Relaxed structures from a DFT study of Sn on S's site in Sb2S3 (Pnma)

They can include metastable forms and reference structures, such as a clean host or a free molecule. Learned potentials proposed many of the starting structures, and made any amorphous part.

A periodic cell (S71Sb48Sn, charge +5, atomic moments summing to 0.7 μB), relaxed in r2SCAN+rVV10:
120
Lattice="0 11.4668 -11.2231 0 -11.4668 -11.2231 -11.522 0 -11.2231" pbc="T T T"
S -11.509 0.669 -29.412
Sb -9.419 -1.174 -27.883
Sn -11.514 2.128 -27.432
Sb -11.515 -4.487 -27.291
S -7.672 1.562 -26.93
S -7.671 -2.241 -26.328
S -11.517 -2.267 -26.195
S -9.609 6.176 -25.566
S -9.579 -5.184 -25.548
Sb -9.389 2.739 -25.194
S -5.751 0.517 -24.265
S -9.617 0.517 -24.196
Sb -9.594 -3.157 -24.027
Sb -5.758 -3.191 -23.951
S -7.652 3.401 -23.463
S -11.509 3.417 -23.43
S -11.516 -4.242 -22.796
S -7.674 7.179 -22.772
S -7.673 -4.298 -22.714
Sb -3.881 1.108 -22.653
Sb -7.634 1.143 -22.335
Sb -9.553 -6.828 -21.874
Sb -9.597 4.592 -21.536
Sb -5.658 4.617 -21.484
S -5.72 -1.451 -21.384
S -9.58 -1.443 -21.409
S -1.845 -1.365 -21.293
S -9.668 10.099 -21.301
S -9.629 -9.102 -20.805
S -1.908 2.368 -20.794
S -9.57 2.265 -20.691
S -5.78 2.258 -20.72
Sb -11.517 8.581 -20.637
S -11.521 -6.066 -20.198
Sb -11.514 -2.558 -20.175
Sb -7.665 -2.586 -20.175
Sb -3.778 -2.511 -20.091
Sb -7.732 8.956 -20.091
S -7.74 -6.361 -19.867
S -3.862 -6.252 -19.853
S -3.78 5.129 -19.859
S -7.668 5.226 -19.845
Sb 0.001 3.128 -19.241
S -11.515 -0.543 -18.625
S -7.709 -0.531 -18.648
S -3.879 -0.499 -18.536
S -7.634 10.968 -18.539
Sb -7.683 3.134 -18.369
Sb -3.821 3.013 -18.317
Sb -7.702 -8.5 -18.248
S -9.598 -3.489 -17.871
S -5.782 -3.435 -17.826
S -1.854 -3.314 -17.812
S -5.733 8.033 -17.832
S -9.661 8.155 -17.813
S -9.84 -7.513 -17.285
S -1.676 3.95 -17.286
S -5.792 -7.216 -17.143
S -1.922 -7.189 -17.139
S -5.737 4.239 -17.138
S -9.618 4.279 -17.141
Sb -9.624 -1.223 -16.889
Sb -5.851 -1.132 -16.926
Sb -5.657 10.333 -16.923
Sb -2.088 -1.181 -16.653
Sb -11.517 -4.615 -16.161
Sb -7.607 -4.583 -16.115
Sb -3.794 -4.558 -16.071
Sb -7.707 6.914 -16.079
Sb -3.9 6.882 -16.111
S -3.81 -10.031 -15.84
S -7.727 1.43 -15.839
S -3.864 1.546 -15.685
S -11.518 -2.376 -15.116
S -7.717 -2.359 -15.051
S -3.837 -2.244 -15.102
S -3.799 9.111 -15.057
Sb -5.679 -8.876 -14.586
Sb -1.92 -8.872 -14.593
Sb -9.613 2.602 -14.615
Sb -5.864 2.595 -14.587
S -5.827 6.289 -14.351
S -5.685 -5.177 -14.348
S -1.933 -5.188 -14.319
S -1.912 6.179 -14.347
Sb -2.187 2.694 -14.019
S -1.928 -10.967 -13.114
S -9.619 0.513 -13.115
Sb -9.509 -3.218 -12.981
S -5.798 0.51 -13.044
S -1.889 0.502 -12.981
Sb -2.01 8.252 -12.984
Sb -1.92 -3.157 -12.8
Sb -5.757 -3.192 -12.724
S -3.848 -8.031 -12.257
S -0.008 -7.988 -12.313
S -7.685 3.433 -12.256
S -3.882 3.387 -12.261
S -0.001 7.178 -11.559
S -3.838 -4.298 -11.488
S -3.841 7.182 -11.55
Sb -0.009 -10.326 -11.425
Sb -7.667 1.103 -11.433
Sb -0.018 1.138 -11.184
Sb -3.934 1.136 -11.123
Sb -1.95 -6.851 -10.695
Sb -5.883 4.596 -10.279
Sb -1.946 4.597 -10.304
S -5.789 -1.449 -10.158
S -1.928 -1.447 -10.186
S -5.746 2.236 -9.515
S -1.963 2.261 -9.486
Sb -3.843 -2.584 -8.946
S -0.01 5.173 -8.641
S -3.8 -0.527 -7.425
Sb -3.847 3.128 -7.134
Sb -0.007 3.087 -7.071
S -1.915 -3.489 -6.648
Sb -1.885 -1.22 -5.671
S -0.007 1.457 -4.616

A periodic cell (S35Sb24Sn), relaxed in r2SCAN+rVV10 with forces of up to 0.23 eV/Å left:
60
Lattice="0 0 -11.2231 0 -11.4668 0 -11.522 0 0" pbc="T T T"
Sb -3.864 -10.312 -11.212
Sb -7.591 -10.171 -11.184
Sb -9.62 -6.889 -10.448
Sb -5.769 -6.851 -10.436
Sb -1.948 -6.894 -10.41
S -9.638 -1.457 -10.172
S -1.957 -1.467 -10.158
S -5.8 -1.449 -10.188
S -5.881 -9.199 -9.464
S -9.611 -9.113 -9.355
S -1.907 -9.101 -9.256
Sb -7.708 -2.556 -8.918
Sb -3.877 -2.559 -8.912
Sb -0.018 -2.576 -8.919
S -3.915 -6.269 -8.596
S -11.52 -6.234 -8.607
S -7.663 -6.211 -8.65
Sb -0.003 -8.373 -7.407
S -3.859 -0.556 -7.385
S -0.003 -0.569 -7.37
S -7.678 -0.545 -7.401
Sb -7.614 -8.277 -7.268
Sb -3.823 -8.314 -7.139
S -9.604 -3.545 -6.656
S -5.772 -3.48 -6.608
S -1.924 -3.506 -6.635
S -9.527 -7.141 -5.998
S -1.903 -7.332 -5.859
S -5.754 -7.208 -5.814
Sb -5.758 -1.209 -5.661
Sb -9.614 -1.246 -5.65
Sb -1.903 -1.23 -5.616
Sb -11.513 -4.598 -4.931
Sb -7.673 -4.581 -4.831
Sb -3.834 -4.596 -4.84
S -7.596 -10.074 -4.55
S -3.845 -10.088 -4.515
Sn -11.275 -10.432 -4.18
S -3.84 -2.322 -3.867
S -0.009 -2.316 -3.948
Sb -9.324 -8.428 -3.778
S -7.689 -2.315 -3.842
Sb -5.733 -8.866 -3.445
Sb -2 -8.79 -3.348
S -9.633 -5.176 -3.107
S -5.752 -5.221 -3.076
S -1.9 -5.213 -3.113
S -9.958 -10.972 -1.972
S -5.738 -10.876 -1.673
S -2.022 -10.871 -1.714
Sb -9.604 -3.169 -1.553
Sb -5.755 -3.183 -1.597
Sb -1.914 -3.225 -1.56
S -0.05 -7.955 -0.89
S -7.691 -7.918 -0.895
S -3.847 -7.984 -0.797
S -11.51 -4.321 -0.293
S -7.676 -4.285 -0.319
S -3.829 -4.308 -0.309
Sb -0.028 -10.325 -0.158

A periodic cell (S35Sb24Sn), relaxed in r2SCAN+rVV10 with forces of up to 0.12 eV/Å left:
60
Lattice="0 0 -11.2231 0 -11.4668 0 -11.522 0 0" pbc="T T T"
Sb -3.881 -10.301 -11.086
Sb -9.523 -6.84 -10.495
Sb -1.932 -6.882 -10.408
Sb -5.728 -6.878 -10.305
S -9.628 -1.459 -10.218
S -5.806 -1.463 -10.217
S -1.968 -1.514 -10.2
S -9.557 -9.114 -9.508
S -1.859 -9.147 -9.362
S -5.74 -9.131 -9.232
Sb -7.718 -2.555 -8.965
Sb -3.879 -2.591 -8.943
Sb -0.033 -2.619 -8.936
S -11.482 -6.132 -8.723
S -7.706 -6.212 -8.627
S -3.708 -6.259 -8.495
S -0.019 -0.575 -7.474
Sb -11.282 -8.245 -7.44
S -3.874 -0.554 -7.441
S -7.698 -0.538 -7.423
Sb -3.789 -8.402 -7.216
Sb -7.625 -8.269 -7.137
S -1.928 -3.48 -6.736
S -9.622 -3.447 -6.66
S -5.768 -3.471 -6.644
S -5.709 -7.239 -5.87
S -9.522 -7.101 -5.918
S -1.581 -7.62 -5.778
Sb -9.597 -1.171 -5.702
Sb -1.92 -1.203 -5.731
Sb -5.766 -1.207 -5.649
Sb -3.879 -4.597 -4.905
Sb -0.02 -4.559 -4.882
Sb -7.712 -4.549 -4.91
Sn -0.268 -9.92 -4.825
S -7.724 -10.026 -4.566
S -3.968 -10.116 -4.5
S -7.704 -2.272 -3.925
S -3.852 -2.327 -3.938
S -0.037 -2.277 -3.917
Sb -5.827 -8.918 -3.384
Sb -9.556 -8.701 -3.386
S -5.769 -5.206 -3.156
Sb -2.204 -8.95 -3.068
S -9.622 -5.152 -3.148
S -1.926 -5.229 -3.142
S -9.588 -10.795 -1.805
S -5.762 -10.908 -1.709
S -2.004 -10.964 -1.609
Sb -5.742 -3.201 -1.609
Sb -1.92 -3.223 -1.614
Sb -9.596 -3.145 -1.598
S -0.032 -7.966 -0.962
S -3.915 -8.004 -0.755
S -7.535 -7.919 -0.837
S -11.496 -4.3 -0.374
S -7.674 -4.3 -0.364
S -3.841 -4.34 -0.349
Sb -7.677 -10.266 -0.066
Sb -11.464 -10.233 0.001

A periodic cell (S35Sb24Sn, charge +2), relaxed in r2SCAN+rVV10 with forces of up to 0.14 eV/Å left:
60
Lattice="0 0 -11.2231 0 -11.4668 0 -11.522 0 0" pbc="T T T"
Sb -3.953 -10.359 -11.167
Sb -9.495 -6.865 -10.659
Sb -1.889 -6.902 -10.486
Sb -5.731 -6.875 -10.347
S -5.817 -1.46 -10.105
S -9.71 -1.357 -10.069
S -1.926 -1.418 -10.094
S -9.528 -9.118 -9.615
S -5.738 -9.169 -9.382
S -1.819 -9.143 -9.406
Sb -0.038 -2.859 -9.368
Sb -7.758 -2.55 -8.871
Sb -3.861 -2.594 -8.898
S -11.474 -6.1 -8.82
S -7.655 -6.208 -8.73
S -3.725 -6.288 -8.584
Sb -11.252 -8.223 -7.643
S -3.874 -0.556 -7.351
Sb -3.771 -8.437 -7.305
S -7.719 -0.539 -7.316
Sb -7.592 -8.236 -7.199
S -0.07 -11.463 -6.863
S -5.778 -3.491 -6.587
S -1.909 -3.435 -6.599
S -9.659 -3.383 -6.527
S -9.469 -7.071 -5.993
S -1.549 -7.718 -5.904
S -5.675 -7.237 -5.918
Sb -5.765 -1.198 -5.682
Sb -9.518 -1.183 -5.451
Sb -2.032 -1.247 -5.523
Sn -0.331 -9.88 -4.909
Sb -0.03 -4.554 -4.875
Sb -7.717 -4.59 -4.843
Sb -3.888 -4.64 -4.829
S -7.666 -10.033 -4.648
S -3.991 -10.071 -4.505
S -3.896 -2.4 -3.787
S -7.676 -2.337 -3.77
S -0.048 -2.326 -3.775
Sb -9.503 -8.72 -3.595
Sb -5.842 -8.841 -3.432
S -1.932 -5.264 -3.062
S -9.64 -5.182 -3.067
S -5.777 -5.235 -3.079
Sb -2.271 -9.025 -3
S -9.598 -10.822 -1.915
S -5.766 -10.922 -1.78
S -1.996 -11.053 -1.653
Sb -2.032 -3.187 -1.683
Sb -9.517 -3.107 -1.686
Sb -5.754 -3.214 -1.524
S -0.013 -7.978 -1.058
S -7.57 -7.947 -0.973
S -3.86 -8.089 -0.923
S -7.702 -4.267 -0.289
S -3.846 -4.311 -0.257
S -11.515 -4.227 -0.334
Sb -7.693 -10.296 -0.183
Sb -11.426 -10.244 -0.08

A periodic cell (S71Sb48Sn, charge +4), relaxed in r2SCAN+rVV10:
120
Lattice="0 11.4668 -11.2231 0 -11.4668 -11.2231 -11.522 0 -11.2231" pbc="T T T"
Sb -9.531 -1.186 -28.107
S -7.602 1.486 -26.964
S -7.725 -2.29 -26.354
S -9.635 -5.232 -25.564
Sb -9.367 2.611 -25.566
S -9.575 6.205 -25.59
S -9.78 0.473 -24.398
S -5.685 0.51 -24.269
Sb -9.642 -3.188 -24.055
Sb -5.766 -3.185 -24.072
S -7.782 3.393 -23.742
S -11.497 -8.011 -23.439
S -7.699 -4.269 -22.804
S -7.662 7.206 -22.805
S -11.48 7.174 -22.701
Sb -3.831 1.118 -22.561
Sb -11.479 -10.295 -22.452
Sb -7.647 1.198 -22.5
Sb -9.609 -6.889 -21.781
Sb -5.641 4.601 -21.718
S -9.665 -1.397 -21.496
Sb -9.535 4.715 -21.453
S -1.935 -1.533 -21.444
S -5.822 -1.426 -21.43
S -9.553 10.061 -21.413
S -5.887 2.263 -20.892
S -9.59 2.325 -20.842
S -9.586 -9.133 -20.724
S -1.895 2.314 -20.709
Sb -7.745 -2.516 -20.238
Sb -7.633 8.985 -20.212
Sb -3.943 -2.609 -20.117
Sb -11.421 8.906 -20.101
S -3.904 5.172 -19.992
S -7.69 -6.257 -19.89
S -7.639 5.222 -19.863
S -3.866 -6.215 -19.767
S -11.442 5.226 -19.762
S -3.838 -0.553 -18.68
S -0.046 -0.501 -18.667
Sb -0.002 3.161 -18.652
S -7.76 -0.557 -18.63
S -7.612 10.942 -18.593
Sb -7.686 3.138 -18.361
Sb -3.879 3.089 -18.431
Sb -7.683 -8.329 -18.348
Sb -11.481 3.04 -18.315
S -1.925 -3.547 -18.006
S -9.62 -3.506 -17.854
S -5.773 -3.492 -17.938
S -9.601 8.057 -17.92
S -5.743 7.987 -17.831
S -1.967 4.157 -17.264
S -9.633 -7.258 -17.21
S -5.769 4.274 -17.165
S -5.743 -7.223 -17.129
S -9.577 4.243 -17.118
Sb -1.939 -1.32 -17.029
Sb -9.638 -1.213 -16.871
Sb -5.793 -1.24 -16.899
Sb -5.678 10.277 -16.845
Sb -11.417 -4.583 -16.267
Sb -3.949 6.902 -16.233
Sb -7.659 -4.636 -16.07
Sb -3.881 -4.612 -16.143
Sb -0.009 -4.605 -16.089
Sb -7.718 6.879 -16.058
S -4.042 1.384 -15.998
S -3.759 -10.072 -15.837
S -11.471 1.407 -15.811
S -7.673 1.432 -15.788
Sn -1.566 1.349 -15.447
S -3.826 -2.327 -15.211
S -0.041 -2.32 -15.168
S -7.666 -2.349 -15.126
S -3.811 9.09 -15.115
Sb -5.639 -8.902 -14.565
Sb -1.873 -8.943 -14.578
Sb -5.768 2.584 -14.598
Sb -9.575 2.548 -14.526
S -1.929 -5.26 -14.381
S -5.734 -5.235 -14.353
S -5.814 6.248 -14.363
S -1.907 6.221 -14.238
Sb -1.901 3.852 -13.837
S -1.957 0.451 -13.079
S -1.867 -10.946 -13.014
S -9.575 0.533 -12.994
S -5.733 0.588 -13.011
Sb -9.597 -3.216 -12.872
Sb -1.937 -3.235 -12.868
Sb -5.749 -3.184 -12.841
Sb -1.913 8.436 -12.411
S -3.808 3.588 -12.274
S -3.811 -8.029 -12.236
S -7.655 3.506 -12.219
S -0.018 3.572 -12.245
S -3.854 -4.316 -11.572
S -0.023 -4.304 -11.572
S -3.887 7.178 -11.502
Sb -0.047 1.146 -11.424
Sb -7.654 1.214 -11.263
Sb -3.851 1.228 -11.305
Sb -1.888 -6.907 -10.526
Sb -5.867 4.688 -10.313
S -5.71 -1.374 -10.249
S -1.929 -1.411 -10.216
Sb -1.918 4.703 -10.119
S -5.693 2.333 -9.557
S -1.905 2.357 -9.419
Sb -3.829 -2.524 -8.974
Sb -0.024 -2.526 -8.986
S -0.011 -6.226 -8.752
S -3.826 -0.551 -7.385
S -0.004 -0.556 -7.391
Sb -3.82 3.087 -7.158
S -1.922 -3.505 -6.667
S -1.867 4.195 -5.924
Sb -1.901 -1.25 -5.627
S -0.027 -2.406 -3.911

A periodic cell (S71Sb48Sn, charge +4), relaxed in r2SCAN+rVV10:
120
Lattice="0 11.4668 -11.2231 0 -11.4668 -11.2231 -11.522 0 -11.2231" pbc="T T T"
Sb -11.504 3.16 -29.867
S -11.479 -0.486 -29.848
Sb -9.571 -1.306 -28.211
Sb -11.509 -4.588 -27.277
S -7.458 1.371 -27.193
Sn -9.937 1.387 -26.672
S -11.472 -2.3 -26.36
S -7.682 -2.314 -26.41
S -9.579 -5.236 -25.57
S -9.608 6.231 -25.436
Sb -9.615 3.862 -25.022
S -9.563 0.493 -24.283
S -5.785 0.607 -24.205
Sb -9.582 -3.209 -24.047
Sb -5.765 -3.168 -24.038
S -7.71 3.607 -23.455
S -11.5 3.591 -23.437
S -11.489 -4.29 -22.765
S -7.661 -4.294 -22.764
S -7.636 7.186 -22.702
Sb -11.469 1.165 -22.621
Sb -7.678 1.243 -22.5
Sb -3.875 1.232 -22.466
Sb -9.625 -6.887 -21.729
Sb -5.645 4.706 -21.504
S -9.583 -1.4 -21.417
S -5.796 -1.359 -21.435
S -1.956 -1.389 -21.387
S -9.588 9.949 -21.42
Sb -9.591 4.715 -21.311
S -5.821 2.352 -20.758
S -9.61 -9.13 -20.681
S -1.92 2.349 -20.702
S -9.605 2.367 -20.619
Sb -11.487 -2.509 -20.18
Sb -7.681 -2.51 -20.167
Sb -3.871 -2.468 -20.178
Sb -7.57 8.87 -20.088
S -7.608 -6.279 -19.962
S -11.506 -6.214 -19.949
S -3.818 5.226 -19.859
S -3.872 -6.229 -19.836
S -7.648 5.263 -19.739
S -7.684 10.926 -18.654
S -11.514 -0.537 -18.59
S -7.687 -0.534 -18.579
S -3.897 -0.514 -18.555
Sb -7.621 -8.371 -18.414
Sb -7.685 3.098 -18.346
Sb -3.824 3.147 -18.319
S -9.587 7.935 -17.97
S -9.589 -3.486 -17.868
S -1.911 -3.401 -17.878
S -5.736 7.99 -17.92
S -5.77 -3.464 -17.799
S -9.539 -7.33 -17.235
S -1.875 4.207 -17.179
S -5.741 -7.18 -17.143
S -1.933 -7.207 -17.091
S -9.641 4.216 -17.125
S -5.765 4.255 -17.102
Sb -5.723 10.242 -16.877
Sb -9.614 -1.236 -16.825
Sb -5.832 -1.173 -16.815
Sb -1.971 -1.177 -16.843
Sb -7.564 -4.546 -16.208
Sb -7.641 6.863 -16.109
Sb -3.789 -4.572 -16.026
Sb -3.864 6.843 -16.049
S -3.842 -10.017 -15.761
S -7.751 1.415 -15.812
S -3.909 1.511 -15.712
S -11.487 -2.393 -15.108
S -7.71 -2.359 -15.087
S -3.795 -2.278 -15.09
S -3.85 9.13 -15.107
Sb -5.75 -8.867 -14.579
Sb -9.645 2.541 -14.558
Sb -1.944 -8.899 -14.495
Sb -5.879 2.586 -14.53
S -5.708 -5.207 -14.338
S -1.875 -5.217 -14.303
Sb -2.146 2.637 -14.32
S -5.78 6.245 -14.324
S -1.939 6.219 -14.35
S -1.729 0.495 -13.152
S -1.938 -10.914 -12.968
S -9.638 0.534 -12.998
S -5.825 0.529 -13.019
Sb -5.76 -3.174 -12.832
Sb -1.886 -3.165 -12.795
Sb -1.922 8.262 -12.847
S -3.729 3.409 -12.486
Sb -9.613 -3.031 -12.393
S -0.011 -7.99 -12.197
S -3.858 -7.942 -12.198
S -7.702 3.458 -12.207
S -3.82 -4.249 -11.554
S -3.852 7.22 -11.555
S -0.043 7.182 -11.448
Sb -7.688 1.135 -11.317
Sb -0.032 -10.278 -11.217
Sb -3.863 1.214 -11.25
Sb -1.907 -6.87 -10.53
Sb -5.864 4.609 -10.465
S -5.694 -1.411 -10.174
S -1.848 -1.38 -10.245
Sb -1.973 4.72 -10.2
S -5.625 2.27 -9.64
S -1.922 2.332 -9.59
Sb -3.767 -2.498 -8.981
Sb -0.086 8.927 -8.855
S -0.074 5.24 -8.51
S -3.751 -0.537 -7.38
Sb -0.025 3.053 -7.065
Sb -3.816 3.152 -7.114
S -1.892 -3.496 -6.604
Sb -1.876 -1.201 -5.624
Sb -0.098 -4.572 -5.016
S -0.044 1.424 -4.56

A periodic cell (S35Sb24Sn, charge +1, atomic moments summing to 0.6 μB), relaxed in r2SCAN+rVV10 with forces of up to 0.11 eV/Å left:
60
Lattice="0 0 -11.2231 0 -11.4668 0 -11.522 0 0" pbc="T T T"
Sb -7.638 -10.223 -11.215
Sb -3.915 -10.206 -11.189
Sb -9.58 -6.862 -10.453
Sb -1.937 -6.866 -10.467
Sb -5.744 -6.841 -10.42
S -9.618 -1.425 -10.206
S -5.788 -1.424 -10.201
S -1.943 -1.432 -10.201
S -5.773 -9.218 -9.512
S -9.6 -9.126 -9.425
S -1.914 -9.126 -9.426
Sb -7.698 -2.55 -8.961
Sb -3.853 -2.557 -8.963
Sb -0.013 -2.543 -8.982
S -3.866 -6.264 -8.656
S -11.519 -6.237 -8.666
S -7.646 -6.273 -8.645
S -7.689 -0.561 -7.386
S -3.844 -0.568 -7.394
S -0.004 -0.567 -7.378
Sb -11.504 -8.313 -7.349
Sb -3.854 -8.311 -7.154
Sb -7.661 -8.305 -7.138
S -9.603 -3.551 -6.653
S -1.903 -3.558 -6.668
S -5.757 -3.483 -6.629
S -9.598 -7.256 -5.92
S -1.917 -7.258 -5.92
S -5.742 -7.188 -5.868
Sb -9.6 -1.278 -5.665
Sb -1.944 -1.29 -5.691
Sb -5.771 -1.225 -5.65
Sb -11.496 -4.665 -4.937
Sb -7.653 -4.604 -4.884
Sb -3.831 -4.61 -4.868
S -7.689 -9.978 -4.51
S -3.871 -10.024 -4.546
Sn -0.059 -10.795 -3.901
S -11.517 -2.392 -3.941
S -7.683 -2.339 -3.887
S -3.832 -2.337 -3.89
Sb -2.03 -8.672 -3.451
Sb -5.754 -8.877 -3.347
Sb -9.505 -8.689 -3.301
S -9.587 -5.251 -3.127
S -5.748 -5.228 -3.104
S -1.902 -5.24 -3.124
S -9.683 -10.845 -1.839
S -1.835 -10.832 -1.847
S -5.765 -10.888 -1.721
Sb -9.588 -3.232 -1.607
Sb -5.747 -3.201 -1.615
Sb -1.897 -3.224 -1.614
S -7.675 -7.954 -0.953
S -11.51 -7.926 -0.944
S -3.86 -7.943 -0.908
S -11.5 -4.316 -0.314
S -7.657 -4.3 -0.324
S -3.821 -4.298 -0.324
Sb -0.018 -10.216 -0.013

A periodic cell (S35Sb24Sn, charge +6), relaxed in r2SCAN+rVV10 with forces of up to 0.14 eV/Å left:
60
Lattice="0 0 -11.2231 0 -11.4668 0 -11.522 0 0" pbc="T T T"
Sb -2.022 -6.785 -10.468
Sb -9.474 -6.744 -10.451
Sb -5.774 -6.813 -10.102
S -5.774 -1.472 -10.134
S -9.682 -1.373 -10.096
S -1.894 -1.387 -10.143
S -5.707 -9.245 -9.515
S -9.662 -9.062 -9.507
S -1.87 -9.109 -9.47
Sb -0.027 -2.838 -9.417
Sb -7.746 -2.564 -8.876
Sb -3.807 -2.553 -8.887
S -0.034 -6.116 -8.829
S -3.805 -6.355 -8.53
S -7.706 -6.344 -8.537
Sb -11.52 -8.397 -7.942
S -7.711 -0.534 -7.326
S -3.819 -0.521 -7.328
Sb -3.808 -8.598 -7.092
S -11.38 -10.718 -7.034
Sb -7.723 -8.607 -7.001
S -9.658 -3.446 -6.642
S -5.761 -3.424 -6.613
S -1.835 -3.398 -6.622
S -1.606 -7.658 -6.066
S -9.881 -7.531 -6.125
S -5.754 -7.322 -5.934
Sb -5.768 -1.104 -5.715
Sb -9.475 -1.314 -5.481
Sb -2.047 -1.27 -5.457
Sn -11.414 -9.407 -4.948
Sb -7.65 -4.592 -4.942
Sb -3.853 -4.582 -4.927
Sb -0.018 -4.612 -4.907
S -7.771 -9.914 -4.521
S -3.873 -9.942 -4.466
S -7.725 -2.3 -3.897
S -3.79 -2.28 -3.901
S -11.52 -2.416 -3.764
Sb -5.817 -8.737 -3.535
S -5.752 -5.11 -3.186
S -9.563 -5.287 -3.128
S -1.962 -5.275 -3.125
Sb -2.167 -8.737 -2.829
Sb -9.432 -8.636 -2.731
S -5.816 -10.963 -1.817
S -1.899 -10.989 -1.843
S -9.589 -10.93 -1.798
Sb -9.532 -3.243 -1.718
Sb -1.98 -3.227 -1.691
Sb -5.749 -3.222 -1.419
S -7.667 -8.062 -0.954
S -3.829 -8.125 -1.047
S -0.01 -8.032 -1.037
S -11.518 -4.292 -0.36
S -7.661 -4.328 -0.269
S -3.826 -4.33 -0.255
Sb -4.003 -10.46 -0.108
Sb -7.564 -10.438 -0.053
Sb -0.009 -10.374 -0.096

A periodic cell (S71Sb48Sn, charge +6), relaxed in r2SCAN+rVV10:
120
Lattice="0 11.4668 -11.2231 0 -11.4668 -11.2231 -11.522 0 -11.2231" pbc="T T T"
Sb -11.518 3.153 -30.435
S -11.513 0.819 -29.531
Sb -9.424 -1.226 -27.867
Sn -11.497 2.078 -27.406
Sb -11.517 -4.52 -27.241
S -7.665 1.584 -26.92
S -7.703 -2.23 -26.314
S -11.515 -2.292 -26.163
S -9.575 -5.199 -25.511
S -9.606 6.172 -25.544
Sb -9.384 2.753 -25.149
S -9.597 0.519 -24.173
S -5.737 0.54 -24.242
Sb -9.603 -3.176 -23.983
Sb -5.762 -3.19 -23.914
S -11.495 3.412 -23.41
S -7.646 3.408 -23.445
Sb -11.517 -10.338 -22.656
S -11.518 -4.268 -22.741
S -7.675 -4.304 -22.675
S -7.668 7.177 -22.749
Sb -3.887 1.101 -22.64
Sb -11.512 1.136 -22.371
Sb -7.629 1.138 -22.328
Sb -9.529 -6.82 -21.857
Sb -9.594 4.594 -21.517
S -9.582 -1.444 -21.379
S -5.721 -1.447 -21.361
Sb -5.666 4.632 -21.448
S -1.842 -1.369 -21.274
S -9.669 10.091 -21.282
S -9.659 -9.063 -20.725
S -9.57 2.266 -20.671
S -5.776 2.269 -20.686
S -1.869 2.409 -20.72
Sb -11.517 8.568 -20.621
S -11.514 -6.082 -20.134
Sb -7.667 -2.579 -20.14
Sb -11.514 -2.541 -20.122
Sb -3.778 -2.514 -20.076
Sb -7.732 8.948 -20.076
S -7.715 -6.356 -19.839
S -3.839 -6.249 -19.826
S -3.79 5.145 -19.825
S -7.672 5.226 -19.815
S -11.516 -0.531 -18.588
S -7.707 -0.524 -18.617
S -3.87 -0.504 -18.511
S -7.644 10.96 -18.514
Sb -3.847 3.006 -18.357
Sb -7.67 -8.516 -18.276
Sb -7.691 3.124 -18.349
S -9.595 -3.484 -17.846
S -5.775 -3.433 -17.797
S -1.85 -3.349 -17.8
S -5.739 8.034 -17.801
S -9.666 8.119 -17.799
S -9.875 -7.563 -17.321
S -1.622 3.897 -17.319
S -5.776 -7.233 -17.13
S -1.914 -7.191 -17.112
S -5.738 4.222 -17.118
S -9.616 4.278 -17.113
Sb -9.621 -1.225 -16.855
Sb -5.85 -1.126 -16.905
Sb -5.663 10.342 -16.905
Sb -2.091 -1.229 -16.642
Sb -7.605 -4.575 -16.099
Sb -3.788 -4.56 -16.057
Sb -7.713 6.906 -16.059
Sb -3.908 6.89 -16.089
S -3.796 -10.035 -15.819
S -7.733 1.427 -15.814
S -11.518 1.456 -15.81
S -3.867 1.559 -15.664
S -11.517 -2.375 -15.087
S -3.81 -2.231 -15.086
S -7.71 -2.356 -15.028
S -3.805 9.114 -15.028
Sb -1.91 -8.859 -14.59
Sb -5.673 -8.847 -14.62
Sb -9.61 2.611 -14.591
Sb -5.867 2.61 -14.591
S -5.675 -5.162 -14.334
S -1.938 -5.2 -14.284
S -1.912 6.174 -14.327
S -5.839 6.301 -14.329
Sb -2.189 2.679 -13.993
S -1.919 -10.957 -13.091
S -9.616 0.503 -13.094
Sb -9.511 -3.222 -12.954
S -5.803 0.519 -13.017
S -1.883 0.493 -12.952
Sb -2.009 8.249 -12.967
Sb -1.913 -3.172 -12.752
Sb -5.752 -3.195 -12.69
S -0.009 -7.979 -12.276
S -3.867 3.382 -12.251
S -3.825 -8.021 -12.208
S -7.689 3.444 -12.196
S -3.836 -4.307 -11.453
S -3.845 7.183 -11.529
S 0.001 7.167 -11.543
Sb -7.643 1.096 -11.414
Sb -3.893 1.128 -11.103
Sb -1.959 -6.845 -10.698
Sb -1.933 4.602 -10.287
S -1.929 -1.45 -10.156
Sb -5.855 4.607 -10.249
S -5.792 -1.449 -10.137
S -5.728 2.241 -9.49
S -1.947 2.26 -9.473
Sb -3.845 -2.583 -8.916
S -0.007 5.168 -8.619
S -3.803 -0.526 -7.397
Sb -3.824 3.119 -7.125
Sb 0.001 3.085 -7.045
S -1.919 -3.483 -6.619
Sb -1.885 -1.22 -5.632
Sb 0.001 -4.612 -4.909
